First-principles data

Within mBEEF, MoBr₄ (molybdenum tetrabromide) (C2/m) is found to have a maximum site-projected spin moment of 0.942 Bohr magnetons.
Within r²SCAN, PrSF (P4/nmm) is found to have a maximum site-projected spin moment of 1.859 Bohr magnetons.
The (10-10) surface of Rb2LiCrI6 (P-3m1) (6.8 Å film) was studied in HISS, where its maximum site-projected spin moment equals 3.341 Bohr magnetons.
Nb_Si in high-pressure clinoenstatite (magnesium metasilicate) (C2/c) (1 in every 8 substituted) was studied in r²SCAN (remark: doubtful: two programs disagree under PBEsol), where its maximum site-projected spin moment equals 0.456 Bohr magnetons.
Within r²SCAN, Ni_Ga (site 2 of 6) in ordered Ga₀.₇₅Al₀.₂₅P₀.₇₅Sb₀.₂₅ (P3m1) (1 in every 18 substituted) is found to have a maximum site-projected spin moment of 0.578 Bohr magnetons.
Within r²SCAN, Se_I in BiRaO₂I (Cmcm) (1 in every 8 substituted) (remark: doubtful: two programs disagree under PBEsol) is found to have a maximum site-projected spin moment of 0.800 Bohr magnetons.
Within PBEsol, SnCrRbSe₄ (Pm) (remark: doubtful: the moment doesn't fit the electron count, so bands are partly filled on this k-mesh) is found to have a maximum site-projected spin moment of 2.794 Bohr magnetons.
Within AM05+U, TlGdS₂ (R3̄m) is found to have a maximum site-projected spin moment of 6.882 Bohr magnetons.
Sr2FeAs2O6 (C2/m) was studied in PBEsol, where its maximum site-projected spin moment equals 3.386 Bohr magnetons.
MnTi₂Te₆ (P3̄m1) was studied in HSE06, where its maximum site-projected spin moment equals 3.879 Bohr magnetons.
Within PBEsol+U+D3(BJ)-ATM, UCaLiF₈ (I4̄) is found to have a maximum site-projected spin moment of 0.864 Bohr magnetons.
Cu_Fe[0] in CuFeO₃ (R3̄) (40-atom host supercell) was studied in r²SCAN (remark: not the ground state), where its maximum site-projected spin moment equals 1.967 Bohr magnetons.
TiNiLa₂O₆ (112̄0) (R3̄) (8.3 Å thick layer) was studied in HISS (remark: not the ground state), where its maximum site-projected spin moment equals 1.755 Bohr magnetons.
Within r²SCAN, VTa₂O₆ (112̄0) (P3̄1m) (10.3 Å thick layer) is found to have a maximum site-projected spin moment of 2.536 Bohr magnetons.
Within r²SCAN, Fe₃Na₃Se₆HO₂₃ (P1) is found to have a maximum site-projected spin moment of 4.029 Bohr magnetons.
Within r2SCAN+rVV10, Li₂CuO₂ (lithium cuprate) (C2/m) is found to have a maximum site-projected spin moment of 0.638 Bohr magnetons. Experimentally, Li2CuO2 (orthorhombic Immm) has an ordered moment of 0.96 μB (for Cu, powder neutron diffraction).
Within LDA+U, Rb2VF2Br4 (I4/mmm) is found to have a maximum site-projected spin moment of 1.042 Bohr magnetons.
CaMnC2O6 (R-3) was studied in LDA+U, where its maximum site-projected spin moment equals 4.664 Bohr magnetons.
Within rSCAN, hübnerite (manganese tungstate) is found to have a maximum site-projected spin moment of 4.466 Bohr magnetons. In the lab, MnWO4 (P2/c) shows an ordered moment of 4.42 μB (for Mn).
Within GAM, Al₁₅Ru₈Sb (C2) (remark: doubtful) is found to have a maximum site-projected spin moment of 0.081 Bohr magnetons.
Within PBEsol, the (010) surface of Ag2Cr2SiS6 (C2/m) (15.4 Å film) (remark: not the ground state) is found to have a maximum site-projected spin moment of 2.695 Bohr magnetons.
Within MS0, H₂V₂O₅ (C2/m) is found to have a maximum site-projected spin moment of 1.025 Bohr magnetons.
Within HISS, ReZnF₆ (112̄0) (R3̄) (7.8 Å thick layer) is found to have a maximum site-projected spin moment of 1.841 Bohr magnetons.
inverse spinel nickel ferrite (Imma) was studied in r2SCAN+rVV10, where its maximum site-projected spin moment equals 4.101 Bohr magnetons. Experimentally, NiFe2O4 (Fd-3m) has an ordered moment of 4.73 μB (for Fe, octahedral site, neutron diffraction).